DFT results

HSE gives the (100) surface of Cu2MnSiS4 (I-42m) (10.6 Å film) a magnetic moment per atom of 0.62 Bohr magnetons per atom.
HSE gives MnCo5Ga4 (P4/mmm) a magnetic moment per atom of 0.84 Bohr magnetons per atom.
HSE predicts that the (110) surface of CrCo5Ga4 (P4/mmm) (4.0 Å film) has a magnetic moment per atom of 1.04 Bohr magnetons per atom.
GGA-PBEsol gives a (101) slab of Cr5Al (P4/mmm) (film 5.5 angstroms in thickness) (remark: doubtful) a magnetic moment per atom of 0.45 Bohr magnetons per atom.
DFT-LDA gives a (001) slab of Ni5Al (Pmmn) (film 9.9 angstroms in thickness) a magnetic moment per atom of 0.23 Bohr magnetons per atom.
HSE gives GdTlTe2 (R-3m) a magnetic moment per atom of 1.75 Bohr magnetons per atom.
r²SCAN predicts that a (100) slab of Co4Pt3 (I4/mmm) (film 6.6 angstroms in thickness) has a magnetic moment per atom of 1.33 Bohr magnetons per atom.
DFT-LDA predicts that MnCo5 (P4/mmm) (remark: doubtful) has a magnetic moment per atom of 0.80 Bohr magnetons per atom.
HSEsol predicts that a (0001) slab of MnPt3 (P6_3/mmc) (film 4.5 angstroms in thickness) has a magnetic moment per atom of 1.35 Bohr magnetons per atom.
r²SCAN gives Hf6MnP2 (P-62m) a magnetic moment per atom of 0.21 Bohr magnetons per atom.
GGA-PBEsol gives Co3PdNi6 (P21/m) a magnetic moment per atom of 0.92 Bohr magnetons per atom.
r²SCAN predicts that a (11-20) slab of LaIrSbO6 (P312) (film 10.6 angstroms in thickness) has a magnetic moment per atom of 0.11 Bohr magnetons per atom.
HSE03 gives a freestanding sheet of ZnMoF6 (C2/m) (2-layer-thick film) a magnetic moment per atom of 0.25 Bohr magnetons per atom.
GGA-PBEsol gives a (100) slab of LaFeIrSi2 (I-4m2) (film 12.2 angstroms in thickness) a magnetic moment per atom of 0.11 Bohr magnetons per atom.
r²SCAN predicts that a (110) slab of HfCrRuAl (F-43m) (film 19.8 angstroms in thickness) has a magnetic moment per atom of 0.80 Bohr magnetons per atom.
GGA-PBEsol gives a (100) slab of MgMnGe (P4/nmm) (film 3.8 angstroms in thickness) a magnetic moment per atom of 0.99 Bohr magnetons per atom.
HSE gives the (100) surface of Co2Cu5 (C2/m) (8.2 Å film) (remark: doubtful: the cells may be in different spin or electronic states, so their differences needn't come from the stated change) a magnetic moment per atom of 0.57 Bohr magnetons per atom.
HSE predicts that a thin film exposing the (100) face of FeCo2Pt (~7 Å thick) has a magnetic moment per atom of 1.89 Bohr magnetons per atom.
DFT-LDA gives MnRu2As (Fm-3m) a magnetic moment per atom of 0.97 Bohr magnetons per atom.
GGA-PBEsol predicts that MnCo3 (R-3m) (remark: doubtful: the cells may be in different spin or electronic states, so their differences needn't come from the stated change) has a magnetic moment per atom of 0.01 Bohr magnetons per atom. Measurements on Co0.75Mn0.25 (alloy, Fm-3m) find a saturation moment per atom of 0.5 μB (magnetisation).
GGA-PBEsol gives La2FeAlC (P4/mmm) a magnetic moment per atom of 0.06 Bohr magnetons per atom.
GAM gives a thin film exposing the (110) face of Co2AlSi (thickness: approx. 8 Å, indexing: ordered cell, substitution: In for outermost Al) a magnetic moment per atom of 0.18 Bohr magnetons per atom.
PBEsol+SOC predicts that a (001) slab of IrCo2 (C2/m) (film 5.8 angstroms in thickness) has a magnetic moment per atom of 1.27 Bohr magnetons per atom.
DFT-LDA predicts that Y5MoWS12 (C2) (remark: doubtful: a missing or small moment may come from starting with too little spin, or none) has a magnetic moment per atom of 0.02 Bohr magnetons per atom.